According to PBEsol, Al1 Ga1 P2 (space group R3m) ((0001) plane strained biaxially by -1.2%) has a lowest zone-center optical phonon frequency (negative if imaginary) of 67.94 cm^-1, an orientationally averaged electronic relative permittivity εr,∞ of 9.368, a long-wavelength refractive index n∞ averaged over polarisation directions of 3.061 and an optical birefringence (extraordinary minus ordinary) of 0.006. At the MACE-MPA-0 (machine-learned potential) level, Hf2 Nb1 (space group P-3m1) (at 4 gigapascals) shows a mean atomic volume of 20.5 A^3/atom. At the vdW-DF level, B1 N1 (space group P-6m2) ((0001) plane strained biaxially by +4.5%) shows a mean atomic volume of 10.5 A^3/atom. Experimentally, unstrained B1 N1 (F-43m) has a volume of 5.91 Å³/atom (diffraction). According to HSE03, a sheet of S6 Sn2 Zr1 (with the lattice vectors of TiSn2S6) has an electron affinity of 5.48 eV. According to EAM (force field), Co1 Fe1 Pd2 (space group Cmmm) has a G_VRH of 58.44 GPa, a VRH Young's modulus of 158.8 GPa, a Poisson's ratio (Hill) of 0.358, a polycrystalline longitudinal elastic wave velocity vl of 5.072 km s⁻¹, a polycrystalline transverse sound velocity of 2.384 km s⁻¹ and a ΘD (elastic) of 337.8 K. At the PET-MAD-S 1.6 (machine-learned potential) level, C5 Ta3 Ti1 W1 (space group Imm2) (remark: without LO-TO splitting) shows a highest phonon wavenumber at q = 0 (without LO–TO splitting) of 621 cm^-1. At the PBEsol level, WTeSO9 (space group P3m1) shows a calculated bandgap of 0.00 eV. According to PBE, Ag1 Cu1 In1 Sn1 (space group Pm) (at 3 gigapascals) has a mean atomic volume of 20.1 A^3/atom. According to PBE+rVV10L, Nb1 P2 Ta1 (space group P-6m2) (at 8 gigapascals) has a DOS near EF (about ±0.2 eV) of 0.162 states/eV per atom and a Fermi-surface average of vF of 3.696 10⁵ m/s. According to PET-OMat-S (machine-learned potential), Ge1 Mg1 N2 (space group R-3m) (remark: without LO-TO splitting) has a highest phonon wavenumber at q = 0 (without LO–TO splitting) of 670 cm^-1. At the HSE06@PBE level, Cs2Pb2Cl3Br3 (space group Cm) (-1.6% biaxial strain in the (100) plane) shows a calculated bandgap of 1.89 eV. Measurements on unstrained CsPbBr1.5Cl1.5 (alloy, Pnma) find a band gap of 2.6 eV (diffuse reflectance). At the PBE level, K2NiF4-type Ba2SnO4 ((001) plane strained biaxially by -3.6%) shows a (001) out-of-plane strain of 2.799 %. According to LDA, β-SnSe ((010) plane strained biaxially by -0.75%) has an E_strain of 0.992 meV atom⁻¹ and a mean in-plane stress σ∥ (positive = tensile) of -0.926 GPa. At the PBEsol level, Ge2 Nb1 Si2 Ti3 (space group Pmmm) (+2% [001] uniaxial strain) shows a mean atomic volume of 15.2 A^3/atom. At the PBE level, Sc2InAlN4 (space group Cmmm) shows a compression modulus of 193 GPa. At the PBE level, Si7Ge (space group P-43m) shows a hole effective mass (harmonic mean over directions) of 0.203 m_0. At the PBE level, Na2 Ni1 O6 (space group R-3) shows a heat of formation of -0.65 eV atom⁻¹. At the LDA level, Nb1 O4 Y1 (space group P-4m2) shows a calculated bandgap of 1.52 eV. As measured, Nb1 O4 Y1 (C2/c) has an optical gap of 4.3 eV (luminescence excitation spectrum). At the r²SCAN level, C4 Hf3 Ti3 (space group P3m1) shows a DOS near EF (about ±0.2 eV) of 0.365 states/eV per atom. According to PET-OMat-S (machine-learned potential), Cu1 In2 Ni3 (space group P-6m2) (remark: without LO-TO splitting) has a highest phonon wavenumber at q = 0 (without LO–TO splitting) of 234 cm^-1. At the PET-MAD-S 1.6 (machine-learned potential) level, Ag2 Cu1 Sn1 (space group P3m1) (at 5 gigapascals) shows a mean atomic volume of 17.1 A^3/atom. At the MACE-MPA-0 (machine-learned potential) level, As1 Ba1 Ce1 Na1 O6 (space group F-43m) shows a mean atomic volume of 13.9 A^3/atom. At the PBEsol level, Al3 In1 N4 (space group I4/mmm) shows a G_VRH of 166.3 GPa, a VRH Young's modulus of 403.5 GPa, a stiffness matrix element C11 of 366.1 GPa, a stiffness matrix element C12 of 163.4 GPa and a stiffness matrix element C13 of 159.5 GPa. At the r²SCAN level, B2 C2 Cd3 Ge3 (space group P-6m2) (at 1.5 gigapascals) shows a change in cell volume of -1.563 %.